Computed values

HgSO4 in No. 31 (lattice parameters set to CdSO4 values) was studied in HSE03, where its theoretical bandgap equals 3.1 eV. Measurements on unstrained HgSO4 (Pmn21) find a band gap of 4.13 eV (298 K, UV-Vis-NIR transmittance). Within r2SCAN meta-GGA, InAlN2 in P3m1 (-1.5% uniaxial strain along [0001]) is found to have a theoretical bandgap of 1.5 eV. In experiments on Al0.5In0.5N (alloy, wurtzite, P63mc), the optical gap is 2.56 eV (film, sputtered on sapphire, degenerate n-type 10^20-10^21 cm-3, Burstein-Moss shifted). Within WC, PdPt3 in Pm-3m is found to have a theoretical bandgap of 0.0 eV. Within GW (G₀W₀@LDA), cubic SrTiO3 is found to have a theoretical bandgap of 3.4 eV. When it is measured, the band gap is 3.3 eV (perovskite). SrMn2O4 in No. 15 was studied in DFT (PBE), where its theoretical bandgap equals 1.2 eV. Ba2TiSnO6 in No. 25 was studied in HSE06 hybrid DFT, where its theoretical bandgap equals 3.3 eV. Within B3LYP, YInAlN3 in No. 156 (-3% (0001) biaxial strain) is found to have a theoretical bandgap of 2.9 eV. Within revPBE, In3GaAl2N6 in Cm is found to have a theoretical bandgap of 0.8 eV.